According to PBE, MnPO4 [Cmcm] has a formation energy per atom of -1.99 eV/atom.

According to PBEsol, a substitutional Al impurity at the Zn site in MgZnSiO4 [I2_12_12_1] (1/4 substitution) has a lattice constant a of 6.530 Å, a b-axis lattice constant of 6.837 Å, a lattice constant c of 7.145 Å, a mean distance between the dopant and its 4 nearest neighbours of 1.794 Å and a relative change in volume per atom of 0.528 %.

At the GLLB-SC level, a (11-20)-oriented film of Al2CTe (with a thickness of about 7 Å, orientation given in the ordered crystal's own axes) shows a computed lowest direct bandgap of 2.252 eV.

At the PBEsol level, neutral Y on the Ga site in YScGaN3 [P3m1] (supercell of 24 atoms) shows an average outward relaxation of the first-neighbor shell around the defect of 0.086 Å and a largest displacement of a host atom of 0.100 Å.

At the LDA level, P substituting for S in Zr2CS MAX phase [P63/mmc] (1 in 8) (remark: doubtful: it includes the strain energy of another functional's geometry) shows a substitution energy E_sub of 1.34 eV.

At the PBEsol+D3(BJ) level, a two-dimensional structure of copper(I) iodide [P3m1] (4 monolayers) (remark: doubtful) shows an E_vac − E_VBM of 4.67 eV. Experimentally, CuI (F-43m) has an ionisation energy of 5.2 eV.

According to PET-MAD-S 1.6+D3(BJ) (machine-learned potential), a sheet of InGaSe2 [P63mc] (1 layer) has a formation energy per atom of -0.59 eV/atom.

According to SevenNet-0 (machine-learned potential), CaAl2SnO6 [R-3] has a volume of 12.7 Å³ per atom.

According to PET-OMat-S (machine-learned potential), a (010)-oriented ordered PtIn1.5Al0.5 surface [Cmmm] (18.8 Å thick film) has an E_surf of 0.91 J m⁻².

According to HSE06, a two-dimensional structure of pyrochroite H2MnO2 [P-3m1] (1 monolayer) (remark: not the ground state) has a computed electronic band gap of 1.93 eV.

At the PBEsol level, Hf3Nb5N8 [Pmm2] shows a lattice constant a of 3.016 Å, a b-axis lattice constant of 10.94 Å and a lattice constant c of 5.230 Å.

At the PET-OMat-S (machine-learned potential) level, cubic SrF2 [Fm-3m] shows a volume of 16.8 Å³ per atom. When it is measured, the volume is 16.26 Å³/atom (diffraction).

At the HSE06 level, titanium dioxide(B) shows a computed lowest direct bandgap of 4.403 eV. When TiO2 (anatase, I41/amd) is measured, the smallest direct gap is 3.5 eV.

At the PBE level, TiSnAs2Te2 [Imm2] shows a formation energy per atom of -0.25 eV/atom.

At the PBE+D3 level, a (11-20)-oriented ordered Cd0.4Zn0.6S0.6Te0.4 surface [R3m] (4.1 Å thick film) shows an E_vac − E_VBM of 5.76 eV.

At the HSE06@PBE level, AlIn2Ga3As6 [P31m] shows a computed electronic band gap of 0.76 eV.

At the PBE level, a (001)-oriented rocksalt magnesium sulfide surface (12.9 Å thick film) shows a computed lowest direct bandgap of 3.166 eV.

According to r²SCAN, a (110)-oriented rocksalt tin selenide surface (14.7 Å thick film) has a nearest-neighbor distance averaged over all atoms of 2.878 Å, a vertical distance between the film's topmost and bottommost nuclei of 12.62 Å and a smallest interatomic separation of 2.814 Å.

According to r²SCAN, Nb6CN2 [P312] has an electronic DOS in a window of about ±0.4 eV centered on the Fermi energy of 0.326 states/eV per atom.

At the HSE06@PBE level, a sheet of SnZnSSe [R3m] (1 layer) (remark: doubtful) shows an E_vac − E_VBM of 6.13 eV.

According to PBE, a (100)-oriented CaLi2 surface [I4/mmm] (13.3 Å thick film) has an electronic DOS in a window of about ±0.2 eV centered on the Fermi energy of 0.805 states/eV per atom.

According to PBE, a neutral S vacancy in B1 lead sulfide (54-atom simulation cell, S-rich chemical potentials) (remark: doubtful: it includes the strain energy of another functional's geometry) has a formation energy E_f of 1.96 eV.

According to r²SCAN, a (11-20)-oriented MgCd2SeTe2 surface [P3m1] (4.5 Å thick film) has a nearest-neighbor distance averaged over all atoms of 2.645 Å, a vertical distance between the film's topmost and bottommost nuclei of 3.008 Å and a smallest interatomic separation of 2.491 Å.

At the revTPSS level, a (100)-oriented ordered Zr0.5Ti0.5O2 surface [P2_1] (9.9 Å thick film) shows an electron affinity of 4.59 eV.

At the HSE06+D4 level, a (110)-oriented SrCaSbI surface [P4/mmm] (16.5 Å thick film) shows an E_vac − E_VBM of 3.72 eV.

According to PET-OMAD-S+D3(BJ) (machine-learned potential), InGaSeTe [R3m] (remark: without LO-TO splitting) has a highest-frequency Γ mode without LO–TO splitting of 249 cm-1.

At the PBEsol level, a (111)-oriented fcc copper surface (16.5 Å thick film) shows a computed electronic band gap of 0.00 eV. As measured, bulk Cu (Fm-3m) has a band gap of 0 eV (a metal, no gap).

At the WC level, copper chromium disulfide [R3m] shows a largest atomic spin magnetic moment of 2.653 μ_B. When it is measured, the ordered moment is 2.37 μB (for Cr, by neutron diffraction).

According to r²SCAN, Bi substituting for Zr in BaZrO3 [R-3m] (under -2% of biaxial strain in the (111) plane, 14.3% Bi) has a M_tot per cell of 1 μ_B and a largest atomic spin magnetic moment of 0.166 μ_B.

At the r²SCAN level, a (010)-oriented Hf4NbC3N2 surface [Imm2] (6.8 Å thick film) (remark: doubtful) shows an electronic DOS in a window of about ±0.2 eV centered on the Fermi energy of 0.212 states/eV per atom.

According to PBEsol, neutral Mg on the Si site in chalcopyrite magnesium silicon arsenide (32-atom supercell, referenced to the pure elements) (remark: doubtful) has a formation energy E_f of 1.30 eV.

At the HSE03 level, WZ indium arsenide shows a computed lowest direct bandgap of 0.347 eV. Experimentally, InAs (wurtzite, P63mc) has a band gap of 0.48 eV (nanostructure, 10 K, polarized photocurrent spectroscopy).